Calculated properties

At the GGA-PBEsol level, a (110) slab of monteponite (cadmium oxide) (5.0 Å film) shows a work function of 4.91 eV.
At the GGA-PBEsol level, the (001) surface of Mg2ZnO3 (space group Immm) (9.0 Å film) shows a surface energy of 2.19 J/m2.
At the PW91 level, NaH (space group Fm-3m) shows a volume of 14.1 Å³/atom. Measurements on it find a volume of 14.53 Å³/atom (diffraction).
At the PW91 level, the (100) surface of KAuCl4 (space group I4/mcm) (7.1 Å film) (remark: doubtful: it includes the strain energy of another functional's geometry) shows a surface energy of 0.07 J/m2.
At the r²SCAN level, a neutral C vacancy in Sc2CO (space group R-3m) (28-atom cell) shows a mean outward shift of the defect site's first shell of neighbours of 0.096 Å and a largest shift of a host atom of 0.097 Å.
According to LDA, the (100) TaNiAl2 surface (space group I-4m2) (5.6 Å film) has a density of states within about 0.2 eV of the Fermi level of 0.710 states/eV per atom.
At the PBE+D3(BJ) level, Ta replacing Ti (Ta(Ti)) in TiSnS4 (space group P2/m) (1 in 4) (remark: doubtful: the average over energy may be far from the value at the Fermi level itself, and can even change the other way) shows a density of states within about 0.4 eV of the Fermi level of 0.186 states/eV per atom.
At the GGA-PBE level, Na replacing Zr (Na(Zr)) in cubic Laves phase ZrNi2 (1 in 8) shows a lattice constant a of 6.959 Å, a mean distance from the doped site to its 16 nearest neighbours of 2.926 Å and a change in volume per atom of -0.484 %.
At the GGA-PBE level, Hf replacing vanadium (Hf(V)) in vanadium(III) fluoride (VF3) (space group R-3c) (25% Hf) (remark: doubtful) shows a density of states within about 0.4 eV of the Fermi level of 0.449 states/eV per atom and a spin polarisation near the Fermi level of 100 %.
At the r²SCAN level, a sheet of MoW3S8 (space group R3m) (2 layers) (remark: doubtful) shows an electron affinity of 4.11 eV.
At the GGA-PBE level, In replacing Hf (In(Hf)) in a sheet of ordered Hf0.5Ti0.5SSe (16.7% In) shows a work function of 5.78 eV.
According to GGA-PBEsol, SnPb5C2Ge4 (space group C2) has a density of 7.736 g/cm³, a mean distance to the nearest neighbour of 2.507 Å, a lattice constant a of 5.889 Å, a lattice constant b of 18.18 Å, a lattice constant c of 5.893 Å and a β of the conventional cell of 90.85 °.